| crystal | symmetry | method | result | experiment |
|---|---|---|---|---|
| monoclinic Li2BeSiS4 | Pc | r²SCAN+rVV10 with independent particles and HSE06's gap | Abbe number (νd) 27.2; variation of the optical absorption onset with polarisation 0.16 eV; high-frequency dielectric constant ε∞ in the independent-particle approximation 4.46; maximum theoretical power conversion efficiency (PCE) of a solar absorber layer 500 nm thick 0.0 %; optical absorption coefficient α at 589 nm 0.00 per μm | - |
| Ca3In2O6 | Pbam | r²SCAN with independent particles and HSE06's gap | Abbe number (νd) 28.0; variation of the optical absorption onset with polarisation 0.18 eV; high-frequency dielectric constant ε∞ in the independent-particle approximation 3.72 | - |
| rutile (TiO2) | - | r²SCAN with independent particles and HSE06's gap | Abbe number (νd) 16.3; variation of the optical absorption onset with polarisation 0.08 eV; high-frequency dielectric constant ε∞ in the independent-particle approximation 5.96; maximum theoretical power conversion efficiency (PCE) of a solar absorber layer 500 nm thick 0.3 %; optical absorption coefficient α at 589 nm 0.00 per μm | electronic permittivity 6.34 (average over crystal directions) |
| CaGe2O5 | Pbam | r²SCAN with independent particles and HSE06's gap | Abbe number (νd) 51.3; variation of the optical absorption onset with polarisation 0.14 eV; high-frequency dielectric constant ε∞ in the independent-particle approximation 3.42; maximum theoretical power conversion efficiency (PCE) of a solar absorber layer 500 nm thick 0.0 %; optical absorption coefficient α at 589 nm 0.00 per μm | - |